Simulation summary

Fe₅CoNi₆ in Immm, same cell size and shape as Fe₅CoPt₆ / r2SCAN / ⟨dNN⟩ 2.641 angstrom / average distance from the Ni site to its 12 nearest neighbors 2.696 angstrom
UFe₂Si₂ in I4/mmm / SevenNet-l3i5 (machine-learned potential) (remark: without LO-TO splitting) / ω_max(Γ) 397 cm^-1
NaGaAs in C2/m / PBEsol / B0 36 GPa
Ta4Co in Ibam / MACE-MPA-0 (machine-learned potential) (remark: without LO-TO splitting) / ω_max(Γ) 259 cm^-1
W5Mo3 in P4/mmm / SevenNet-l3i5 (machine-learned potential) / V/N 16.1 Å3/atom
Mo₃Mg in Pm3̄n / HSE06 / mean density of states in a window of roughly ±0.2 eV centred on EF 0.676 states/eV per atom / Voigt–Reuss–Hill shear modulus 67.99 GPa / E_VRH 184.1 GPa / elastic stiffness c11 389.2 GPa / elastic stiffness c12 120.5 GPa / elastic stiffness c44 41.50 GPa
Mn₂AlB₂ MAB phase, -2% [001] uniaxial strain / r2SCAN / mean density of states in a window of roughly ±0.2 eV centred on EF 0.310 states/eV per atom / spin polarization P close to the Fermi level 46.17 % / largest local magnetic moment (spin contribution) 0.514 Bohr magnetons / strain energy 5.699 meV/atom / longitudinal stress in uniaxial tension (+) or compression (−) -10.50 GPa; vs observed: unstrained Mn2AlB2 (Cmmm): ordered moment = 0.71 μB (for Mn, at 1.6 K, by neutron diffraction)
ordered MgSe₀.₅S₀.₅ in P4̄m2, under uniaxial strain of -3% in the [100] direction, other dimensions fixed / GLLB-SC / electron band mass 0.31 m0